When Ca3MgHg4As4 (P1) is calculated with GGA-PBEsol, the E_form is -0.6 eV per atom.

We ran MS0 on I6Li2Se (R-3) (remark: doubtful: it includes the strain energy of another functional's geometry) and found that its E_form is -0.7 eV per atom.

We ran PET-MAD-S 1.6 (machine-learned potential) on Mg4Pt2Ag (R-3m) and found that its E_form is -0.7 eV per atom.

When N5Nb4 (I4/m) is calculated with r²SCAN, the E_form is -1.3 eV per atom.

When ordered Cd0.25Hg0.25Zn0.5Te0.75Se0.25 (Pm) is calculated with PET-MAD-S 1.6 (machine-learned potential), the E_form is -0.5 eV per atom.

When ClOTb (P4/nmm) is calculated with GGA-PBEsol, the E_form is -3.1 eV per atom. Experiment gives it a formation enthalpy of -981.8 kJ/mol (powder, average of published experimental values).

When Ag4Sc4Cd3InAl4 (Immm) is calculated with PET-MAD-S 1.6 (machine-learned potential), the E_form is -0.3 eV per atom.

When ordered Mg0.75Zn0.25InAsSe (R3m) is calculated with PET-OMat-S (machine-learned potential), the E_form is -0.6 eV per atom.

We ran LDA on Ag4Cu (Cmcm) (remark: doubtful: it includes the strain energy of another functional's geometry) and found that its E_form is 0.1 eV per atom.

When AlAu2La2 (P4/mbm) is calculated with r²SCAN, the E_form is -0.8 eV per atom.

We ran r²SCAN on an isolated sheet of CrInS3 (Cmc2_1) (1-layer slab) (remark: doubtful: it includes the strain energy of another functional's geometry) and found that its E_form is -0.8 eV per atom.

When CoNi3V2 (C2) is calculated with r²SCAN, the E_form is -0.1 eV per atom.

When HfSe6SnTa (R3) is calculated with rev-vdW-DF2, the E_form is -0.8 eV per atom.

We ran SCAN on HfTiSi2O8 (Imm2) and found that its E_form is -3.2 eV per atom.

We ran rMS-RPBEl on Mo4Pd7Pt (C2) (remark: doubtful: it includes the strain energy of another functional's geometry) and found that its E_form is -0.2 eV per atom.

We ran MACE-MPA-0 (machine-learned potential) on Sc2InS (R-3m) and found that its E_form is -1.2 eV per atom.

When Co2TaTe3 (P2_1/m) is calculated with rev-vdW-DF2, the E_form is -0.2 eV per atom.

We ran r²SCAN on ordered Nb2WSi0.5Ge1.5 (Amm2) and found that its E_form is -0.3 eV per atom.

When CoFe3Ti6Zn2 (I4mm) is calculated with PET-OMat-S (machine-learned potential), the E_form is -0.3 eV per atom.

We ran PET-OMat-S (machine-learned potential) on Mn5Fe5Ga2 (C2/m) and found that its E_form is 0.0 eV per atom.

We ran r²SCAN+D3(BJ) on Ge6TaTi2 (C222) and found that its E_form is -0.4 eV per atom.

When Ca3Zn2Ga (P-3m1) is calculated with r²SCAN, the E_form is -0.3 eV per atom.

When CuNi3Ru2W2 (Fmmm) is calculated with HSE, the E_form is 0.1 eV per atom.

When CLa5S4 (I4/m) is calculated with vdW-DF2 (remark: doubtful: it includes the strain energy of another functional's geometry), the E_form is -1.9 eV per atom.

We ran GGA-PBEsol on NbSiTa (Fmmm) and found that its E_form is -0.6 eV per atom.

When HfV2O6 (C2/m) is calculated with r²SCAN+D3(BJ) (remark: doubtful: it includes the strain energy of another functional's geometry), the E_form is -2.9 eV per atom.

When Fe3Ge2 (R-3m) is calculated with GGA-PBEsol, the E_form is -0.2 eV per atom.

When ordered Zr0.5Ti0.5O2 (C2/m) is calculated with GGA-PBEsol, the E_form is -3.3 eV per atom. Measurements on ZrTiO4 (orthorhombic alpha-PbO2 type, disordered, Pbcn) find a formation enthalpy of -2015 kJ/mol (powder, 298 K, oxide-melt solution calorimetry with tabulated oxide enthalpies).

When an isolated sheet of ScSe5 (Cmcm) (1-layer slab) is calculated with r²SCAN+rVV10+SOC (remark: doubtful: it includes the strain energy of another functional's geometry), the E_form is -0.6 eV per atom.

We ran HSE on Pd6MgIn (Cmmm) (remark: doubtful: it includes the strain energy of another functional's geometry) and found that its E_form is -0.6 eV per atom.

We ran PET-OMat-S (machine-learned potential) on Au3CuSn3 (R-3) and found that its E_form is -0.1 eV per atom.

We ran r²SCAN on ordered Zn0.125Hg0.875Se0.5Te0.5 (P3m1) and found that its E_form is -0.2 eV per atom.